AlIn5P4As2 in Cm was studied in PET-MAD-S 1.6 (machine-learned potential), where its cell volume per atom equals 26 A^3/atom.
aluminium nitride (AlN) (under biaxial strain of +1.5% in the (0001) plane) was studied in revPBE+D3(BJ), where its cell volume per atom equals 11 A^3/atom. In experiments on unstrained AlN (P63mc), the volume is 10.43 Å³/atom (diffraction).
ordered Ge0.25Si0.75O2 in Cmmm (under biaxial strain of +1.6% in the (001) plane) was studied in rigid-ion Morse (force field), where its cell volume per atom equals 9 A^3/atom.
Within PET-OMAD-S (machine-learned potential), delta-Al3Ni2 in P-3m1 is found to have a cell volume per atom of 13 A^3/atom.